DFT results

[PET-OMat-S (machine-learned potential)] Ta3Ga2 [P4/mbm]: ΔHf = -0.3 eV per atom
[EAM (force field)] CoNiCu [Imm2], +1.2% shear strain between [010] and [100]: strain energy = 0.539 meV atom⁻¹, shear stress τ = 1.277 GPa
[r2SCAN] PbNi2O3 [Cmmm], at the lattice parameters of PbPd2O3: average distance from each atom to its closest neighbor = 2.065 Å, average Ni-site bond length (4 nearest neighbors) = 2.012 Å
[SCAN] YScN2 [P4/mmm]: calculated direct gap Eg,dir = 0.434 eV
[SevenNet-l3i5+D3(BJ) (machine-learned potential)] CsCl-type RbBr [Pm-3m], +2.25% uniaxial strain along [110], other dimensions held: lowest Γ-point phonon frequency excluding acoustic modes (imaginary reported as negative) = 64.11 cm^-1
[r2SCAN] δ-tungsten mononitride: volume per atom = 10 Å^3/atom; vs experimental value: volume = 10.23 Å³/atom (diffraction)
[MACE-MPA-0 (machine-learned potential)] Hg2SnSe2Te [I4/mmm]: K0 = 50 GPa
[MACE-MPA-0 (machine-learned potential)] MnMoS3 [P2_1/m] (remark: not the ground state): ΔHf = -0.6 eV per atom
[r2SCAN+D3(BJ)-ATM] Sn3Ge3As8 [R-3m]: density of electronic states g(E) within roughly 0.4 eV on either side of the Fermi level = 0.501 states/eV per atom
[PET-MAD-S 1.6 (machine-learned potential)] CuIn4 [I4/mmm], under uniaxial strain of +2% in the [001] direction (remark: doubtful: it relaxed to a cell whose proportions differ from the given one's by over 8%): volume per atom = 22 Å^3/atom
[PBE+D3(BJ)] diphosphorus trisulfide [Pnma]: ΔHf = -0.1 eV per atom; vs experimental value: P2S3 (phase not stated): formation enthalpy = -0.166 eV/atom
[WC] wurtzite cadmium(II) telluride [P6_3mc], (0001) biaxial strain, ε = +1.6%: strain energy = 3.977 meV atom⁻¹, mean in-plane normal stress in the tension-positive convention = 1.091 GPa
[LAK] CsBa2PBr2 [P-6m2]: calculated band-gap energy = 1.2 eV
[r2SCAN] CuAlSiO4 [I2_12_12_1], external pressure of 3 GPa: unit cell dimension a = 6.637 Å, b = 6.682 Å, unit cell dimension c = 6.702 Å, ρ = 4.081 g/cc, average distance from each atom to its closest neighbor = 1.702 Å
[PET-OMat-S (machine-learned potential)] Hf2ZrS4Se2, sheet, +3.2% uniaxial strain along the shortest lattice vector: strain energy = 8.128 meV atom⁻¹, uniaxial stress (tension positive) = 2.026 N/m
[PBE] MgZn2O3 [C2], C2 ordering, 50% unlike pairs: volume per atom = 12 Å^3/atom
[rVV10] GaB3N2As2 [Pmm2], external pressure of 2 GPa: maximum first-shell bond length around arsenic = 2.150 Å, volume change = -5.167 %
[PBEsol] Zn2SnGeO6 [R3]: unit cell dimension a = 5.161 Å, unit cell dimension c = 13.58 Å, ρ = 6.648 g/cc, average distance from each atom to its closest neighbor = 1.944 Å, minimum first-shell distance around Zn = 1.979 Å, maximum first-shell bond length around zinc = 1.998 Å
[PBEsol] RbLiTa2O6 [Fm-3m], external pressure of 2.5 GPa: calculated band-gap energy = 2.2 eV
[PBE] yttrium orthoniobate [P2/c], initial space group P2/c (remark: doubtful: it includes the strain energy of another functional's geometry): ΔHf = -3.2 eV per atom
[rev-vdW-DF2] GaBNP [P-6m2] (remark: doubtful): density of electronic states g(E) within roughly 0.2 eV on either side of the Fermi level = 0.236 states/eV per atom
[SevenNet-l3i5 (machine-learned potential)] YGa3O6 [R3]: ΔHf = -2.2 eV per atom
[PET-OMat-S+D3(BJ) (machine-learned potential)] Mg2ZnO3 [P-3m1]: volume per atom = 10 Å^3/atom
[SCAN] Sn [Pm-3m]: avg. Fermi velocity vF = 13.77 10⁵ m/s
[PBE] LuCo6Sn6 [P6/mmm]: volume per atom = 16 Å^3/atom
[CHGNet 0.3.0 (machine-learned potential)] cubic perovskite BZO, +2.4% biaxial strain in (110), no Poisson relaxation: strain energy = 18.54 meV atom⁻¹, mean in-plane normal stress in the tension-positive convention = 7.441 GPa
[Tersoff (force field)] elemental silicon, external pressure of 3 GPa: volume per atom = 19 Å^3/atom; vs experimental value: Si (Fd-3m) at ambient pressure: volume = 20.02 Å³/atom (diffraction)
[PBE+D3(BJ)] W3MoS8 [Imm2], (010) biaxial strain, ε = +1%: unit cell dimension a = 3.184 Å, b = 24.15 Å, unit cell dimension c = 5.515 Å, ρ = 7.079 g/cc, average distance from each atom to its closest neighbor = 2.411 Å, minimum first-shell distance around Mo = 2.408 Å
[PBE] Pb2ZrHfO6 [P4/mmm] (remark: doubtful: it includes the strain energy of another functional's geometry): ΔHf = -2.5 eV per atom
[MACE-MPA-0 (machine-learned potential)] Heusler Co2FeSi: ΔHf = -0.4 eV per atom; vs experimental value: formation enthalpy = -154 kJ/mol (powder, 298 K, high-temperature direct synthesis calorimetry)
[r2SCAN] RbNaLi2O2 [Pmn21], +2.4% uniaxial strain along [001], other dimensions held: directionally averaged hole effective mass (harmonic mean) = 2.210 mₑ
[PBEsol] VTa2NbC4 [Pmm2]: ΔHf = -0.6 eV per atom